DFT results

* AlIn$_{4}$As$_{3}$Sb$_{2}$ (Cm): PBEsol+D3(BJ) volume per atom 29.0 Å³ per atom
* PbBr$_{2}$ (lead bromide) (P6$_{3}$mc): rev-vdW-DF2 volume per atom 35.6 Å³ per atom; vs experiment: PbBr2 (Pnma): volume = 30.32 Å³/atom (diffraction)
* intermetallic CoIr (P4/mmm): DFT-PBE volume per atom 12.6 Å³ per atom
* Zr2Ni (I4/mcm): EAM (force field) volume per atom 17.8 Å³ per atom; vs experiment: volume = 18.47 Å³/atom (diffraction)
* BiSbSeTe2 (R3m): PBEsol+D3 volume per atom 29.6 Å³ per atom
* PtCu3 (P2/m): DFT (LDA) volume per atom 12.0 Å³ per atom
* Sn3PbSeS3 (P4/mmm): r2SCAN+SOC volume per atom 25.6 Å³ per atom
* CuPt-ordered Ga$_{2}$PAs: WC volume per atom 21.8 Å³ per atom
* SnGeSi$_{4}$O$_{12}$ (C2): r2SCAN+D3(BJ)-ATM volume per atom 13.2 Å³ per atom
* MgZnO2 (Cm): PET-MAD-S 1.6 (machine-learned potential) volume per atom 11.8 Å³ per atom
* CdCl2 (R-3m): PBE+D3(BJ) volume per atom 25.2 Å³ per atom; vs experiment: volume = 24.94 Å³/atom (diffraction)
* Mg$_{2}$CdO$_{3}$ (magnesium cadmium oxide) (Immm): SevenNet-0 (machine-learned potential) volume per atom 11.1 Å³ per atom
* YTeCl (P6$_{3}$mc): DFT-r2SCAN volume per atom 32.7 Å³ per atom
* Sn2Sb2Se5 (Cm): DFT-PBE volume per atom 29.3 Å³ per atom
* ZrN (zirconium nitride) (P6$_{3}$/mmc): DFT-PBEsol volume per atom 12.3 Å³ per atom; vs experiment: ZrN (Fm-3m): volume = 11.99 Å³/atom (diffraction)
* LuSi$_{2}$NbO$_{8}$ (I-4m2): DFT-PBE volume per atom 11.1 Å³ per atom